Computed values

With HSE06@PBE, we obtain for the (10-10) face of wurtzite AlP (P6$_3$mc, no. 186) (thickness t = 10.0 Å) a CBM depth below vacuum of 3.58 eV.

With PBE, we obtain for ordered GeZr$_{0.5}$Ti$_{0.5}$O$_4$ (P2, no. 3) an E$_{form}$ of -2.36 eV per atom.

Calculations on P1 Ru2 (Fm-3m, no. 225) with r2SCAN+rVV10 yield a computed energy gap of 0.00 eV.

Calculations on a nanosheet of ordered ScSbSe$_2$Te$_{0.5}$S$_{0.5}$ with PET-MAD-S 1.6+D3(BJ) (machine-learned potential) (remark: doubtful: the cell and its end members may not have kept one structure) yield a mixing enthalpy ΔH$_{mix}$ with respect to ScSbSe$_2$Te and ScSbSe$_2$S in the same 2D structure of -5.778 meV atom⁻¹.

Calculations on a neutral O$_\text{i}$ center in Eu3 O12 Sb5 (I-43m, no. 217) (periodic cell with 40 atoms) with PBEsol yield a cell spin magnetic moment of 36 μB and a maximum local spin moment of 6.013 μB.

With PBEsol, we obtain for the (010) face of Pd1 Sn1 (Pnma, no. 62) (thickness t = 3.9 Å) an E$_{surf}$ of 1.10 J/m2.

With PBEsol, we obtain for the (100) surface of orthorhombic PtSi (Pnma) (11.2 Å film) an average nearest-neighbor distance of 2.396 Å, an extent of the slab's atomic coordinates along the surface normal of 10.15 Å and a closest atom–atom distance of 2.345 Å.

With r2SCAN, we obtain for the (10-10) face of Mo1 N1 (P6$_3$/mmc, no. 194) (thickness t = 12.3 Å) a work function of 4.80 eV. In experiments on Mo1 N1 (phase not stated), the work function is 5.33 eV (capacitor top electrode material).

Calculations on F1 K1 (Fm-3m, no. 225) with PET-MAD-S 1.6+D3(BJ) (machine-learned potential) yield a cell volume per atom of 18.5 Å³ per atom. Experiment gives it a volume of 19.11 Å³/atom (diffraction).

Calculations on a nanosheet of Pb1 Se1 (Cmcm, no. 63) (3 ML) with PBE yield a computed energy gap of 0.95 eV. In the lab, bulk Pb1 Se1 (NaCl type, Fm-3m) shows a band gap of 0.26 eV (at L).

With PET-OMAD-S (machine-learned potential), we obtain for Hf1 N1 Zr1 (Pmn2$_1$, no. 31) a G$_{VRH}$ of 97.42 GPa, a VRH Young's modulus of 245.0 GPa, a Poisson's ratio (Voigt–Reuss–Hill average) of 0.257, a longitudinal acoustic velocity (polycrystalline average) of 5.387 km/s, an aggregate shear-wave velocity V$_S$ of 3.079 km/s and a Debye temperature Θ$_D$ from the average sound velocity of 410.5 K.

Calculations on a Si$_\text{Ga}$ center (site 1 of 3) in ordered Ga$_{0.75}$Al$_{0.25}$N (Pm, no. 6) (1 out of 12) with MACE-MPA-0 (machine-learned potential) yield a substitutional energy of -1.23 eV.